Task: estimate the DFT-HSE06 result for barium rhodium boride (BaRhB) (No. 129).
Answer: calculated energy band gap 0.00 eV

Q: What does LAK give for molybdenum sulfide (Mo$_2$S$_3$) (No. 11)?
A: The calculated energy band gap is 0.00 eV.

Task: estimate the LDA+U result for TiRuTaVO8 (Imm2).
Answer: calculated energy band gap 0.00 eV

Q: What does DFT-r2SCAN give for the (110) intermetallic TiRuFeAl surface (No. 216) (4.2 Å slab) (remark: doubtful)?
A: The calculated energy band gap is 0.00 eV.

Q: What does r²SCAN+D3(BJ) give for Ta$_2$W$_2$S$_7$Se (No. 8)?
A: The calculated energy band gap is 0.00 eV.

Q: What does DFT-HSE06 give for the (010) surface of IrPdSi2 (P21/m) (5.3 Å film)?
A: The calculated energy band gap is 0.00 eV.

Task: estimate the DFT-r2SCAN result for the (100) surface of Ca4Sb2N (I4/mmm) (7.1 Å film).
Answer: calculated energy band gap 0.00 eV

Task: estimate the DFT-HSE06 result for the (001) facet of lithium lanthanum germanide (LiLaGe$_2$) (No. 62) (21.5 Å slab).
Answer: calculated energy band gap 0.00 eV

Q: What does DFT-HSE06 give for the (10-10) surface of Pt3Cu2 (P-3m1) (7.0 Å film)?
A: The calculated energy band gap is 0.00 eV.

Q: What does DFT (LDA) give for a sheet of SbVS4 (P2/m) (3 layers)?
A: The calculated energy band gap is 0.00 eV.

Task: estimate the HSE12s result for intermetallic Ti$_3$WRu$_4$ (No. 166).
Answer: calculated energy band gap 0.00 eV

Q: What does DFT-r2SCAN give for the (110) surface of TiNiAl2 (P4/mmm) (8.0 Å film)?
A: The calculated energy band gap is 0.00 eV.

Q: What does HISS give for the (100) LaSeCl surface (No. 62) (7.5 Å slab)?
A: The calculated energy band gap is 2.80 eV.

Q: What does LAK give for AlNb2W5 (Pm)?
A: The calculated energy band gap is 0.00 eV.

Task: estimate the DFT-PBEsol result for the (001) surface of In8Sn (I4/mmm) (5.0 Å film).
Answer: calculated energy band gap 0.00 eV

Q: What does DFT-HSE06 give for a film with its surfaces parallel to the (10$\bar{1}$0) planes of intermetallic Sc$_3$RhCu$_2$ (slab thickness ca. 8 Å, Miller indices {211} referred to the underlying cubic lattice)?
A: The calculated energy band gap is 0.00 eV.

Task: estimate the DFT-HSE06 result for the (100) surface of Ir2Si (Pnma) (5.3 Å film).
Answer: calculated energy band gap 0.00 eV

Task: estimate the HISS result for the (110) facet of palladium selenide (Pd$_3$Se) (No. 63) (13.6 Å slab).
Answer: calculated energy band gap 0.00 eV

Task: estimate the HSE12 result for the (110) intermetallic WCr surface (No. 221) (6.4 Å slab).
Answer: calculated energy band gap 0.00 eV

Task: estimate the DFT-HSE06 result for Nb2TiVS5O3 (Cm).
Answer: calculated energy band gap 0.00 eV

Q: What does DFT-PBEsol give for the (100) surface of Cs2PbCl2Br2 (I4/mmm) (14.0 Å film)?
A: The calculated energy band gap is 2.68 eV.

Q: What does EV93 give for the (101) facet of barium aluminum germanide (BaAl$_2$Ge$_2$) (No. 139) (4.0 Å slab)?
A: The calculated energy band gap is 0.00 eV.

Q: What does DFT-r2SCAN give for the (10$\bar{1}$0) intermetallic CaZnSn surface (No. 186) (16.0 Å slab)?
A: The calculated energy band gap is 0.00 eV.

Task: estimate the DFT-HSE06 result for the (100) surface of Ba2CoB2O6 (C2/m) (4.2 Å film) (remark: not the ground state).
Answer: calculated energy band gap 3.43 eV

Q: What does DFT-HSE06 give for Pb5SnSe4S2 (P2/m)?
A: The calculated energy band gap is 0.45 eV.

Q: What does optB86b-vdW give for AgBrCl (No. 8)?
A: The calculated energy band gap is 0.00 eV.

Q: What does HSE06+D3 give for a 2D sheet of SiSSe (No. 14) (2 ML)?
A: The calculated energy band gap is 3.95 eV.

Task: estimate the DFT-PBEsol result for the (100) stannite CuZn$_2$InS$_4$ surface (No. 121) (5.4 Å slab).
Answer: calculated energy band gap 0.00 eV

Q: What does DFT-HSE06 give for intermetallic MnFeCo$_5$ (No. 10)?
A: The calculated energy band gap is 0.00 eV.

Q: What does DFT-HSE06 give for intermetallic NiAg$_7$Al$_8$ (No. 221)?
A: The calculated energy band gap is 0.00 eV.

In experiments on bulk MgB2 (P6/mmm), the band gap is 0 eV (a metal, no gap).
Q: What does DFT-PBEsol give for the (10$\bar{1}$1) hexagonal MgB$_2$ surface (12.7 Å slab)?
A: The calculated energy band gap is 0.00 eV.

Task: estimate the DFT-HSE06 result for Hf$_2$N$_2$O (No. 139).
Answer: calculated energy band gap 3.04 eV